First-principles data

compound  symmetry  theory  mean atomic volume [A^3/atom]  measured
C14 Laves phase TaV$_{2}$  -  DFT-r2SCAN  14.9  TaV2 (Fd-3m): volume 15.29 Å³/atom (diffraction)
monoclinic Mg$_{5}$BeS$_{3}$Te$_{3}$  Cm  WC  25.4  -
monoclinic ordered In$_{0.6}$Ga$_{0.4}$Sb$_{0.2}$As$_{0.8}$  Cm  DFT-r2SCAN  27.3  -
monoclinic Sc$_{6}$GeTe$_{2}$S$_{3}$  C2  DFT-HSE06  20.7  -
Zn6SnO8  Fm-3m  SevenNet-l3i5 (machine-learned potential)  11.2  -
monoclinic FrAlPo$_{2}$  C2/c  DFT-r2SCAN  45.6  -
orthorhombic ZrSe$_{5}$  Cmcm  optB88-vdW  27.3  -
AuRhGeSeS3  C2/m  DFT-HSE06  19.0  -